- CsCdInTe3 (space group C2/c): PBE cell volume per atom 42.5 Å3/atom; vs lab value: volume 39.58 Å³/atom (293 K, diffraction)
- CsCl-type TlI: r2SCAN+rVV10 cell volume per atom 36.7 Å3/atom; vs lab value: volume 36.99 Å³/atom (diffraction)